Calculated properties

HSE03 gives a neutral H<sub>i</sub> center in hexagonal lanthanum oxysulfide (30-atom supercell) a computed largest spacing between adjacent energy levels near the Fermi level of 2.451 eV, a computed energy gap between occupied and unoccupied states of 0.941 eV, a total magnetic moment per cell of 1 μB and a largest atomic spin magnetic moment of 0.287 μB. PBE predicts that a vanadium-for-aluminum substitution in sapphire (alumina) (1 of 16 replaced) has a computed largest spacing between adjacent energy levels near the Fermi level of 2.810 eV and a computed energy gap between occupied and unoccupied states of 0.380 eV. Measurements on undoped Al2O3 (R-3c) find a band gap of 8.8 eV.